Calculated properties

compound, symmetry, functional, result, experiment
TlCl, P63/mmc, r²SCAN+rVV10, E_f -1.17 eV atom⁻¹, TlCl (Pm-3m): formation enthalpy -204.1 kJ/mol (298 K)
matlockite-type SrClF, P4/nmm, r2SCAN, average volume per atom 19.8 A^3/atom, volume 19.74 Å³/atom (diffraction)
SrBe2F6, P2, r2SCAN, magnetization M 0.00 μB/atom, -
Ti2MnFeCo4, R-3m, r2SCAN, average volume per atom 12.5 A^3/atom, -
demicheleite-(I) (BiSI), -, rev-vdW-DF2, volumetric mass density 6.61 g/cm³, "density 6.75 g/cm³ (paraelectric phase I, X-ray density)"
GeF2, Cmc21, DD-r²SCANH with spin-orbit coupling, calculated Eg 7.63 eV, -
Cs2CeHgI6, Fm-3m, r²SCAN+U, volumetric mass density 4.52 g/cm³; formation energy ΔEcp relative to the most competing phases 101 meV per atom; electronic DOS g(EF) 0.17 per eV per atom, -
CoFe3O6, R3, r²SCAN+rVV10, volumetric mass density 5.61 g/cm³; formation energy ΔEcp relative to the most competing phases 42 meV per atom; cohesion energy 5.29 eV atom⁻¹, -